Computed values

c-Na3PSe4 by PET-OMat-S (machine-learned potential) (remark: without LO-TO splitting) -> highest zone-center phonon frequency 393 cm-1
C1 N4 Si2 in Aea2, #41, +3.6% biaxial strain parallel to (001), zero out-of-plane strain by PBE0@PBE -> theoretical smallest direct gap 6.323 eV
hexagonal Ge2Sb2Te5 in P-3m1 by LDA (remark: doubtful: the gap is so narrow that the bands may be crossed or inverted) -> theoretical band gap 0.07 eV; vs experiment: optical gap 0.5 eV (hexagonal)
AlSb in F-43m by GW (G0W0 from LDA) -> theoretical band gap 1.57 eV; vs experiment: band gap 1.6 eV
Sr2HfRuO6 (strontium hafnium ruthenium oxide) in I4/m, #87 by LAK -> density of states within about 0.2 eV of the Fermi level 0.277 states/eV per atom, spin polarisation near the Fermi level -100 %, largest spin moment on one atom 1.430 μB
ScTaO4 (scandium tantalum oxide) in P-4m2, #115 by GW (G0W0 from PBE) -> theoretical band gap 4.05 eV
BaSrRu2O6 in Imm2, +1.5% uniaxial strain along [010] by GGA-PBEsol -> density of states within about 0.2 eV of the Fermi level 0.512 states/eV per atom, spin polarisation near the Fermi level -13.47 %, largest spin moment on one atom 1.138 μB, energy relative to the unstrained cell 2.043 meV/atom, uniaxial stress, positive in tension 3.616 GPa
ordered Zr0.5Ti0.5Si2 in F222, #22, -1.6% (010) biaxial strain by GGA-PBEsol -> density of states within about 0.2 eV of the Fermi level 0.344 states/eV per atom, energy relative to the unstrained cell 11.20 meV/atom, mean in-plane stress, positive in tension -7.310 GPa
Ag-Pb compound AgPb in Pm-3m, #221 by GGA-PBEsol (remark: without LO-TO splitting) -> highest zone-center phonon frequency 82 cm-1
Na2LiCrF6 (sodium lithium chromium fluoride) in Fm-3m, #225 by PBE+U -> lattice constant a 7.841 Å
O9 Te1 W2 in P4/mmm, #123, -1% (001) biaxial strain by r²SCAN -> volume 13.3 Å³/atom
zinc-blende ZnSe, +2% (001) biaxial strain by RPBE+D3 -> theoretical band gap 1.28 eV; vs experiment: unstrained ZnSe (F-43m): band gap 2.58 eV (298 K)